DFT results

LaMgSiO4F (C2/c, no. 15) by r²SCAN => theoretical density 4.68 g/cm^3, energy above the convex hull of competing phases -8 meV atom⁻¹, crystal binding energy relative to isolated atoms 6.33 eV/atom
Y2BiSb (P4/mmm, no. 123), (001)-oriented surface, sites: 1 by RPA, on RPBE's structures => RPA adsorption energy of H 0.98 eV, CO adsorption energy (RPA) -0.41 eV, RPA relative adsorption energy E_ad(H) − E_ad(CO) 1.39 eV
La4Pd3Cu (Pmm2, no. 25), (110)-oriented surface by r²SCAN => surface energy σ 0.9 J m-2
LiPa3O8 (P-6, no. 174) by r²SCAN => self-trapping energy E_ST of a hole 0.23 eV, hole polaron level depth (ε_pol − E_VBM) 1.68 eV
KNbTe2 (Cm, no. 8) by HSE => theoretical bandgap energy 1.0 eV
BeZnGe2As4 (I-42m) by r2SCAN+rVV10 => theoretical density 5.18 g/cm^3, energy above the convex hull of competing phases 14 meV atom⁻¹, crystal binding energy relative to isolated atoms 3.46 eV/atom
Cs2ZrTe3O12 (P4332, no. 212) by r²SCAN => heat of formation -1.8 eV/atom
ZnSc2Se4 (Pnma, no. 62) by r2SCAN+rVV10 => theoretical density 4.76 g/cm^3, energy above the convex hull of competing phases 35 meV atom⁻¹, crystal binding energy relative to isolated atoms 4.60 eV/atom
Ba10CuB5N12 (P42/mnm), (001) surface by r²SCAN => surface energy σ 0.6 J m-2
HgAl4 (Pmmn, no. 59) by r²SCAN => heat of formation 0.0 eV/atom
NaTiBi (I4/mmm, no. 139) by r2SCAN+rVV10 => heat of formation -0.3 eV/atom
KYHfS4 (Cmcm) by r²SCAN => mean atomic volume 26 Å³ per atom
Ca3MgSb3 (R3c, no. 161) by r²SCAN => net magnetization 0.0 μB per atom
PbAl4O7 (C2/c, no. 15), compare: mixture by GGA-PBEsol => volume calculated with the PBEsol functional 13.28 Å³ per atom, PBEsol formation enthalpy ΔH_f at 0 K -2.705 eV/atom
MnFe5Al4 (Pmmm), (150) surface by r²SCAN => r2SCAN-calculated oxygen adsorption energy ΔE_O -1.31 eV, r2SCAN-calculated nitrogen adsorption energy ΔE_N -1.73 eV, r2SCAN adsorption energy of N relative to that of O -0.43 eV
Al4B6O15 (R3, no. 146) by DD-RSH-CAM => theoretical bandgap energy 10.4 eV
DyCo2B2 (I4/mmm, no. 139), (103)-oriented surface, non-spin-polarized by r²SCAN => WF 3.9 eV
Hf2V2C3As (P63/mmc) by GGA-PBEsol => theoretical density 9.93 g/cm^3, energy above the convex hull of competing phases 63 meV atom⁻¹, density of states at the Fermi level 0.57 per eV per atom
Ag27In4P (Pm-3m, no. 221) by r²SCAN => mean atomic volume 18 Å³ per atom
NaZnIn2(PO4)3 (C2/c, no. 15) by r²SCAN => mean atomic volume 12 Å³ per atom
PbLa7GaAl7O24 (P1, no. 1) by r2SCANh => theoretical bandgap energy 1.8 eV
tetragonal pentamolybdenum trisilicide (I4/mcm, no. 140), (112)-oriented surface by r²SCAN => surface energy σ 2.5 J m-2
WMoO6 (P1), interstitial Cu by r²SCAN => relaxation volume Ω_rel of an interstitial copper atom -14.6 Å³, ΔM_tot of the cell on adding one Cu atom 0.00 μB
LiCrF6 (R-3, no. 148), (1-11)-oriented surface by r2SCAN+U+rVV10 => surface energy σ 0.2 J m-2
NbNi6Be (Pm-3m, no. 221) by r²SCAN (remark: the magnetic order is undecided) => maximum local magnetic moment 0.22 μB, spontaneous magnetization 0.07 T, abs(P(E_F)) 84 %, energy gain of the FM state over the most stable alternative spin configuration 3 meV per magnetic atom
Ca3N4 (P-1, no. 2) by r²SCAN => mean atomic volume 15 Å³ per atom
PtTiS4 (P-3m1, no. 164), put: donor, on: anion, density: saturated, kelvin: 300, level: hse06-edges by py-sc-fermi, on r2SCAN+rVV10's energies with HSE06's band edges => log10 of the free electron concentration in cm⁻³ at 300 K 20.9, log10 of the dissolved donor concentration in cm⁻³ 20.9, Fermi level position below the conduction band minimum at 300 K -0.09 eV
Cs2PdAu2 (Immm, no. 71), (001)-oriented surface by r2SCAN+rVV10 => WF 1.6 eV
Hg3As4O12I2 (C2/c, no. 15) by HSE => theoretical direct gap E_g^dir 2.27 eV, theoretical E_gap with SO coupling 1.96 eV
Ru2PtSn6 (P-3m1, no. 164) by RPBE (remark: −1.46 eV on another face) => ΔE_CO* (RPBE) -1.69 eV
InSn2S4 (Cmmm), neutral In vacancy by r²SCAN => change in net magnetic moment per vacancy 0.00 μB
Nb2N3 (Ia-3) by r²SCAN => bulk modulus K 263 GPa [expt.: Nb2N3 (Pnma): bulk modulus = 300 GPa (compression in a diamond anvil cell)]